Task: estimate the r2SCAN0 result for tetragonal In2CrO6 (space group I-42m) (on the lattice of In2MoO6).
Answer: computed E_g (direct) 4.190 eV

Task: estimate the LDA result for orthorhombic CS2 (space group Cmce) (remark: doubtful: it relaxed to a cell whose proportions differ from the given one's by over 8%).
Answer: computed E_g (direct) 2.357 eV

Q: What does BLYP give for trigonal RbCdSbCl6 (space group P312) (+1.2% biaxial strain in the (0001) plane)?
A: The computed E_g (direct) is 3.527 eV.

Task: estimate the DD-PBE0 result for triclinic C2H6N10S2 (space group P-1) (at 4.5 GPa).
Answer: computed E_g (direct) 3.658 eV

Q: What does PBE0 give for monoclinic Sn4Ge4SeSTe6 (space group Pm) (-1% biaxial strain in the (001) plane)?
A: The computed E_g (direct) is 1.096 eV.

Q: What does AM05 give for rhombohedral NbSeSH (space group R3m) (-4.5% uniaxial strain along [11-20])?
A: The computed E_g (direct) is 2.217 eV.

Q: What does HSE06 give for tetragonal MgAg2GeSe4 (space group I-42m)?
A: The computed E_g (direct) is 1.222 eV.

Task: estimate the WC result for InGaAl8As4P6 (space group Pm) (+0.75% biaxial strain in the (001) plane).
Answer: computed E_g (direct) 1.320 eV

Task: estimate the HSE06 result for trigonal Cd2Hg2STe3 (space group P3m1) (-0.5% biaxial strain in the (0001) plane).
Answer: computed E_g (direct) 0.215 eV, strain energy 0.384 meV/atom and mean in-plane stress (negative in compression) -0.378 GPa

As measured, MoO3 (orthorhombic alpha-MoO3, Pnma) has a smallest direct gap of 3.2 eV (nanostructure, diffuse reflectance spectroscopy).
Q: What does rev-vdW-DF2 give for MoO3 (space group Cmcm) (+1.6% biaxial strain in the (100) plane, other dimensions held) (remark: doubtful: the gap is so narrow that the bands may be crossed or inverted)?
A: The computed E_g (direct) is 0.901 eV.

Q: What does DD-PBE0 give for trigonal PbHg2S3 (space group P3m1) (on the lattice of PbCd2S3)?
A: The computed E_g (direct) is 0.936 eV.

In experiments on unstrained RbF (Fm-3m), the band gap is 10.3 eV.
Q: What does GW (G0W0@PBE) give for rock salt RbF (space group Fm-3m) (+1% uniaxial strain along [001])?
A: The computed E_g (direct) is 9.148 eV.

Q: What does r2SCANh give for cubic K2LiRhF6 (space group Fm-3m)?
A: The computed E_g (direct) is 3.802 eV and the median energy of optical excitations is 14.33 eV.

Q: What does HSE06 give for orthorhombic ScInAl2N4 (space group Cmmm) (at 3 GPa)?
A: The computed E_g (direct) is 3.799 eV.

Q: What does LDA give for tetragonal CO2 (space group P42/mnm)?
A: The computed E_g (direct) is 6.813 eV.

Q: What does HSE06 give for Mg4SSe2Te (space group C222) (-1.6% uniaxial strain along [001])?
A: The computed E_g (direct) is 3.245 eV.

Q: What does rev-vdW-DF2 give for tetragonal PdN2F14 (space group I4/m)?
A: The computed E_g (direct) is 2.001 eV.

Task: estimate the PBEsol0 result for Al2TeO6 (space group P-31m).
Answer: computed E_g (direct) 4.472 eV

When GeAs2 (Pbam) is measured, the band gap is 1.06 eV (orthorhombic GeAs2 type).
Task: estimate the HSE06+D3(BJ) result for GeAs2 (space group Pbam).
Answer: computed E_g (direct) 1.115 eV

Q: What does HSE06+D3 give for monoclinic C2H3AgClN (space group P21/m) (at 3 GPa)?
A: The computed E_g (direct) is 4.357 eV.

Q: What does B1WC give for triclinic AgHg2AlSe2S2 (space group P1)?
A: The computed E_g (direct) is 1.243 eV.

Q: What does rVV10 give for C2H9N11O8 (space group C2/c)?
A: The computed E_g (direct) is 2.786 eV.

Task: estimate the MS0 result for a sheet of Sn2HfS6.
Answer: computed E_g (direct) 1.928 eV

Q: What does HSE06 give for orthorhombic PbMgS2 (space group Pmmn)?
A: The computed E_g (direct) is 2.496 eV.